Within DFT-r2SCAN, LuNiO3 [Pnma] is found to have a volume of 10.2 Å³/atom. As measured, LuNiO3 (P21/c) has a volume of 10.31 Å³/atom (diffraction).
Within r2SCAN+U, IrSc2NiO6 [P2_1/c, no. 14] is found to have a volume of 10.4 Å³/atom.
Within r2SCAN+rVV10, As2I4 [P-1, no. 2] is found to have a volume of 38.2 Å³/atom.
Within DFT-r2SCAN, L12 In3U is found to have a volume of 24.8 Å³/atom. As measured, it has a volume of 24.35 Å³/atom (diffraction).
BeZr [Cmcm, no. 63] was studied in DFT-r2SCAN, where its volume equals 16.2 Å³/atom.
HgAu2SiS4 [I-42m] was studied in DFT-r2SCAN, where its volume equals 22.0 Å³/atom.
Within DFT-r2SCAN, Mn3Mo2Si [P6_3/mmc, no. 194] is found to have a volume of 13.0 Å³/atom.
Within DFT-r2SCAN, TiAgF6 [P-1, no. 2] is found to have a volume of 13.8 Å³/atom. In experiments on it, the volume is 14.10 Å³/atom (diffraction).
Within r2SCAN+rVV10, BaNa6I8 [Fm-3m, no. 225] is found to have a volume of 36.1 Å³/atom.
Within DFT-r2SCAN, Ir5Mn [P2/m, no. 10] is found to have a volume of 14.1 Å³/atom.
orthorhombic VYO3 was studied in r2SCAN+rVV10, where its volume equals 11.1 Å³/atom. In experiments on it, the volume is 11.14 Å³/atom (diffraction).
Within r2SCAN+rVV10, RuPS [P2_13, no. 198] is found to have a volume of 15.3 Å³/atom.
Ni3Nb3C [Fd-3m, no. 227] was studied in DFT-r2SCAN, where its volume equals 12.9 Å³/atom.
Zn2K4Cs2O5 [P4_2/mnm, no. 136] (no spin) was studied in r2SCAN+rVV10, where its volume equals 20.7 Å³/atom.
Within r2SCAN+rVV10, RaSrNBr [R-3m] is found to have a volume of 27.5 Å³/atom.
Within DFT-r2SCAN, ZrAlN2 [R-3m, no. 166] is found to have a volume of 10.2 Å³/atom.
Within DFT-r2SCAN, La3Ni2B2N3 [I4/mmm] is found to have a volume of 14.1 Å³/atom. As measured, La3Ni2B2N3 (I4/mmm) has a volume of 14.38 Å³/atom (diffraction).
Within DFT-PBEsol, Cr3P [I-4, no. 82] is found to have a volume of 11.2 Å³/atom.
Within r2SCAN+rVV10, Cd3LaAs3 [Ama2, no. 40] is found to have a volume of 25.9 Å³/atom.
Within DFT-r2SCAN, NiLaSi [I4_1md, no. 109] is found to have a volume of 20.4 Å³/atom.
CsCOF3 [P2_1/c, no. 14] was studied in DFT-r2SCAN, where its volume equals 18.2 Å³/atom.
Within DFT-r2SCAN, TiSc3O6 [R-3, no. 148] is found to have a volume of 11.7 Å³/atom.
Within DFT-r2SCAN, MgAl2SiN4 [Pmn21] is found to have a volume of 10.5 Å³/atom.
Within DFT-r2SCAN, tetragonal Rh2CuO4 is found to have a volume of 10.9 Å³/atom. In the lab, it shows a volume of 10.76 Å³/atom (295 K, diffraction).
Fe5P4O16 [P-1, no. 2] was studied in r2SCAN+U, where its volume equals 12.2 Å³/atom.
Ti5GaSb2 [I4/mcm] was studied in DFT-r2SCAN, where its volume equals 17.6 Å³/atom.
Within DFT-r2SCAN, BiSr6O8 [Fm-3m, no. 225] is found to have a volume of 17.9 Å³/atom.
Within r2SCAN+rVV10, Rb2SnO2 [P-1] is found to have a volume of 23.9 Å³/atom. Experiment gives Rb2SnO2 (P212121) a volume of 24.10 Å³/atom (diffraction).
monoclinic Li2SO4 was studied in DFT-r2SCAN, where its volume equals 11.7 Å³/atom. As measured, it has a volume of 11.70 Å³/atom (diffraction).
Within DFT-r2SCAN, Au7K2Cs [Cmmm, no. 65] is found to have a volume of 27.6 Å³/atom.
ZnAlPS [R3m] was studied in DFT-r2SCAN, where its volume equals 20.1 Å³/atom.
Sc3Fe8Al [R3m] was studied in DFT-r2SCAN, where its volume equals 14.2 Å³/atom.